## CeFeSi (P4/nmm, tetragonal)
MACE-MPA-0 (machine-learned potential) results
energy of formation: -0.61 eV/atom

## Ba2HfO4 (I4/mmm, tetragonal), at 4 GPa
PBE results
theoretical smallest direct gap: 3.628 eV

## zinc-blende AlAs (F-43m), at 6 GPa
PBE results
static permittivity: 10.9
lab value: AlAs (zincblende, F-43m) at ambient pressure: static permittivity = 10.1 (300 K)

## Cu2O (Pn-3m, cubic)
PBEsol results
volume: 12.6 Å³/atom
lab value: volume = 12.96 Å³/atom (diffraction)

## alpha-Si3N4, -1.6% biaxial strain in the (0001) plane
PBE0@PBE results
theoretical smallest direct gap: 7.215 eV
lab value: unstrained Si3N4 (P31c): optical gap = 5.6 eV (powder, diffuse reflectance edge)

## VTi3Si2Ge2 (Pm), -1.2% biaxial strain in the (010) plane
PBEsol results
theoretical band gap: 0.00 eV

## Zr2Co2BiSb (R3m, rhombohedral)
PBE results
shear modulus (Hill average): 70.14 GPa
Young's modulus (Hill average): 177.7 GPa
elastic constant C11: 216.9 GPa
elastic constant C12: 77.33 GPa
elastic constant C13: 87.84 GPa

## lithiophilite (LiMnPO4)
PBE results
volume: 11.1 Å³/atom
lab value: volume = 10.81 Å³/atom (diffraction)

## TlCrRhO4 (C2/c, monoclinic)
PBE+U results
lattice constant a: 5.983 Å
lattice constant b: 8.158 Å
lattice constant c: 16.89 Å
β of the conventional cell: 98.20 °

## PbZnSe2 (R-3m)
SevenNet-l3i5 (machine-learned potential) results
energy of formation: -0.46 eV/atom

## Ir4SiGe (P-6m2, hexagonal)
revPBE results
density of states within about 0.2 eV of the Fermi level: 0.483 states/eV per atom

## rock-salt NaF
PBEsol results
volume: 12.4 Å³/atom
lab value: volume = 12.49 Å³/atom (341 K, diffraction)

## Ga2AlAs3 (I-4m2, tetragonal)
vdW-DF-cx results
shear modulus (Hill average): 39.91 GPa
Young's modulus (Hill average): 99.84 GPa
elastic constant C11: 127.9 GPa
elastic constant C12: 24.15 GPa
elastic constant C13: 48.49 GPa

## GeSb2S4, 2D sheet
rev-vdW-DF2 results
remark: doubtful
electron affinity: 6.11 eV

## SrRuO3 (Pnma), +1.2% biaxial strain in the (100) plane
PET-OMat-S (machine-learned potential) results
volume: 12.6 Å³/atom
lab value: unstrained SrRuO3 (Pnma): volume = 12.08 Å³/atom (diffraction)

## LiF (Fm-3m, cubic)
MACE-MPA-0 (machine-learned potential) results
remark: without LO-TO splitting
top optical phonon: 260 cm-1
lab value: highest zone-centre phonon = 305.2 cm⁻¹

## CsScV2O7 (Pmc21)
r2SCAN results
largest spin moment on one atom: 0.000 μB

## InGaAl2O6 (Cm)
MACE-MPA-0 (machine-learned potential) results
shear modulus (Hill average): 45.94 GPa
Young's modulus (Hill average): 124.3 GPa
Poisson's ratio (Hill average): 0.353
longitudinal speed of sound in a polycrystal: 6.368 km/s
transverse speed of sound in a polycrystal: 3.035 km/s
elastic Debye temperature: 455.1 K

## alpha-quartz SiO2, -0.5% biaxial strain in the (0001) plane
non-SCC DFTB (tight binding) results
lowest optical phonon at the zone centre (negative if imaginary): 113.3 cm⁻¹

## AlIn2GaO6 (R3, rhombohedral)
PBE+D3(BJ) results
volume: 11.1 Å³/atom

## Nd2CuO4 (I4/mmm, tetragonal), +0.75% biaxial strain in the (001) plane
HSE06 results
largest spin moment on one atom: 2.802 μB
lab value: Nd2CuO4 (I4/mmm): ordered moment = 1.3 μB (for Nd, roughly, at 0.4 K, by neutron scattering, on a single crystal)

## 2H-AlP
HSE06 results
theoretical smallest direct gap: 3.242 eV
lab value: AlP (zincblende, F-43m): smallest direct gap = 3.62 eV (300 K, excitonic gap, photoluminescence)

## PbZn4Se5 (Imm2, orthorhombic)
LDA results
volume: 24.1 Å³/atom

## Zn4S3Te (Cm, monoclinic), at 4 GPa
Stillinger-Weber (force field) results
volume: 21.2 Å³/atom